We ran HSE on a neutral vacant Br site in Cs2InCrBr6 (space group Fm-3m) (30-atom supercell) (remark: not the ground state) and found that its calculated widest DOS gap near the Fermi level E_F is 1.603 eV, its calculated gap between the highest occupied and lowest unoccupied levels is 1.603 eV, its total spin moment per cell is 10 μ_B and its maximum local spin moment is 3.695 μ_B.
When an As dopant on a Te site (site 1 of 4) in MgCd7Te8 (space group Fmm2) (1-in-24 replacement) is calculated with r²SCAN, the calculated widest DOS gap near the Fermi level E_F is 1.315 eV and the calculated gap between the highest occupied and lowest unoccupied levels is 0.000 eV.
Experimentally, Zn0.75Mg0.25S (alloy, P63mc) has a band gap of 3.95 eV (film, 300 K, optical transmission). When MgZn3S4 (space group P3m1) is calculated with DD-r2SCANH, the calculated widest DOS gap near the Fermi level E_F is 4.188 eV and the calculated gap between the highest occupied and lowest unoccupied levels is 4.188 eV.
When the neutral Se self-interstitial in BaAl4Se7 (space group Pc) (24-atom supercell) is calculated with HSE, the calculated widest DOS gap near the Fermi level E_F is 2.658 eV and the calculated gap between the highest occupied and lowest unoccupied levels is 2.658 eV.
Experiment gives In0.5Al0.5P (zincblende random alloy, F-43m) a smallest direct gap of 2.6 eV (film, low-temperature optical absorption). When a Pb dopant on an In site (site 3 of 3) in InAlP2 (space group Pm) (1-in-6 replacement) is calculated with HSE12, the calculated widest DOS gap near the Fermi level E_F is 0.694 eV and the calculated gap between the highest occupied and lowest unoccupied levels is 0.000 eV.
When CdI2 (phase not stated) is measured, the band gap is 3.5 eV. We ran HSE06+D3(BJ) on CdI2 (space group P-3m1) and found that its calculated widest DOS gap near the Fermi level E_F is 3.230 eV and its calculated gap between the highest occupied and lowest unoccupied levels is 3.230 eV.
When Pb3SnS2Se2 (space group P-1) is calculated with HSE, the calculated widest DOS gap near the Fermi level E_F is 0.512 eV and the calculated gap between the highest occupied and lowest unoccupied levels is 0.512 eV.
We ran HSE on a Ge dopant on a Se site in Ga2Se2Te (space group I41md) (1-in-16 replacement) and found that its calculated widest DOS gap near the Fermi level E_F is 2.460 eV and its calculated gap between the highest occupied and lowest unoccupied levels is 2.460 eV.
When BSi2P (space group I-42d) is calculated with HSE, the calculated widest DOS gap near the Fermi level E_F is 0.938 eV and the calculated gap between the highest occupied and lowest unoccupied levels is 0.938 eV.
In the lab, LaNbO4 (C2/c) shows an optical gap of 4.35 eV (from a fit that allows for excitons, at an unstated temperature, by diffuse reflectance, on a powder). When an Al dopant on a Nb site in fergusonite LaNbO4 (1-in-4 replacement) is calculated with HSE, the calculated widest DOS gap near the Fermi level E_F is 3.276 eV, the calculated gap between the highest occupied and lowest unoccupied levels is 1.944 eV, the total spin moment per cell is 2 μ_B and the maximum local spin moment is 0.759 μ_B.
When a neutral Mn-on-S antisite in BaMnS2O8 (space group R-3) (36-atom cell) is calculated with HISS, the calculated widest DOS gap near the Fermi level E_F is 2.775 eV, the calculated gap between the highest occupied and lowest unoccupied levels is 0.877 eV, the total spin moment per cell is 16 μ_B and the maximum local spin moment is 4.369 μ_B.
When Cl substituting for S in Mg2Cd2STe3 (space group Pm) (1 in 4) is calculated with GGA-PBEsol, the calculated widest DOS gap near the Fermi level E_F is 0.979 eV and the calculated gap between the highest occupied and lowest unoccupied levels is 0.000 eV.
We ran r2SCAN+rVV10 on RbKAlF5 (space group Pmmm) and found that its calculated widest DOS gap near the Fermi level E_F is 7.195 eV and its calculated gap between the highest occupied and lowest unoccupied levels is 7.195 eV.
In the lab, Cu2CdSnS4 (I-42m) shows a band gap of 1.38 eV (tetragonal). When stannite Cu2CdSnS4 is calculated with WC, the calculated widest DOS gap near the Fermi level E_F is 0.368 eV and the calculated gap between the highest occupied and lowest unoccupied levels is 0.021 eV.
When a Nb dopant on a Te site in NaMgLaTeO6 (space group P21/m) (1-in-4 replacement) is calculated with GGA-PBEsol (remark: doubtful: the moment doesn't fit the electron count, so bands are partly filled on this k-mesh), the calculated widest DOS gap near the Fermi level E_F is 3.126 eV and the calculated gap between the highest occupied and lowest unoccupied levels is 0.000 eV.
We ran SOGGA on a Ba dopant on a Ra site in Ra2LuSbO6 (space group Fm-3m) (x_Ba = 7.14%) and found that its calculated widest DOS gap near the Fermi level E_F is 3.267 eV and its calculated gap between the highest occupied and lowest unoccupied levels is 3.267 eV.